Na2SO3 (space group P-3)
functional: hybrid DFT (HSE06)
volume: 13.3 Å³/atom
expt.: volume 13.10 Å³/atom (diffraction)